Task: estimate the PET-OMat-S (machine-learned potential) result for Be2Zn4S3Se3 [Cm].
Answer: formation energy -0.79 eV per atom

Q: What does PBE+D3(BJ) give for 4H-SnS₂?
A: The formation energy is -0.55 eV per atom.
When SnS2 (P-3m1) is measured, the formation enthalpy is -167 kJ/mol (298 K).

Q: What does PBE give for BaRhAgAs2 [I-4m2]?
A: The formation energy is -0.52 eV per atom.

Task: estimate the LDA result for Ca3Rh4Sn13 [Pm-3n].
Answer: formation energy -0.57 eV per atom

Q: What does PBEsol give for YAl₅N₆ [No. 10]?
A: The formation energy is -1.29 eV per atom.

Q: What does r2SCAN+rVV10 give for Ti₄C₂TeSe₃ [No. 38] (remark: doubtful: it includes the strain energy of another functional's geometry)?
A: The formation energy is -0.77 eV per atom.

Task: estimate the MACE-MPA-0 (machine-learned potential) result for Sn₃Si₄ [No. 160].
Answer: formation energy 0.16 eV per atom

Task: estimate the PBEsol result for B82-Zr₂Al.
Answer: formation energy -0.37 eV per atom

Task: estimate the PET-OMAD-S (machine-learned potential) result for CsCl-type CsI [Pm-3m].
Answer: formation energy -1.67 eV per atom
In experiments on CsI (Pm-3m), the formation enthalpy is -336.7 kJ/mol (B2, 298 K).

Q: What does PBEsol give for Na₂RuO₃ [No. 12] (remark: doubtful: it includes the strain energy of another functional's geometry)?
A: The formation energy is -1.35 eV per atom.

Task: estimate the r2SCAN result for zinc-blende GaP [F-43m].
Answer: formation energy -0.52 eV per atom
Experimentally, it has a formation enthalpy of -102.5 kJ/mol (cubic, 298 K).

Task: estimate the PBE result for YLuSi2O7 [C2].
Answer: formation energy -3.27 eV per atom

Task: estimate the PBEsol result for In₃P₂As [No. 8].
Answer: formation energy -0.21 eV per atom

Q: What does PET-OMat-S (machine-learned potential) give for L10 NiPt?
A: The formation energy is -0.10 eV per atom.
As measured, Pt0.5Ni0.5 (alloy, Fm-3m) has a formation enthalpy of -9.264 kJ/mol, or -0.09601 eV/atom (298 K, solid solution, from solid Pt and Ni).

Task: estimate the PBEsol+D3(BJ) result for InAlGaN₃ [No. 8].
Answer: formation energy -0.87 eV per atom

Q: What does PBE give for SiO₂ [No. 9]?
A: The formation energy is -2.80 eV per atom.
Measurements on it find a formation enthalpy of -3.135 eV/atom (298.15 K, assessed thermochemical data).

Task: estimate the PET-MAD-S 1.6 (machine-learned potential) result for AuCuIn₄ [No. 97].
Answer: formation energy -0.09 eV per atom

Task: estimate the rev-vdW-DF2 result for Hf2SSeTe2 [Pm] (remark: doubtful: it includes the strain energy of another functional's geometry).
Answer: formation energy -1.19 eV per atom

Task: estimate the PET-OMat-S (machine-learned potential) result for HfZrSSe₃ [No. 12] (remark: doubtful: it includes the strain energy of another functional's geometry).
Answer: formation energy -1.40 eV per atom

Task: estimate the PBE+D3(BJ) result for Ag₃In₂BiO₆ [No. 12] (remark: doubtful: it includes the strain energy of another functional's geometry).
Answer: formation energy -0.98 eV per atom

Task: estimate the PET-OMAD-S+D3(BJ) (machine-learned potential) result for Hf₃SSe₅ [No. 8].
Answer: formation energy -1.37 eV per atom

Task: estimate the r2SCAN result for PtCuTeS [No. 119].
Answer: formation energy -0.04 eV per atom

Q: What does SCAN give for Cs₄HFI₂ [No. 65] (remark: doubtful: it includes the strain energy of another functional's geometry)?
A: The formation energy is -1.65 eV per atom.

Task: estimate the MACE-MPA-0 (machine-learned potential) result for a sheet of TaSTe [R3m] (1 layer) (remark: doubtful: it includes the strain energy of another functional's geometry).
Answer: formation energy -0.67 eV per atom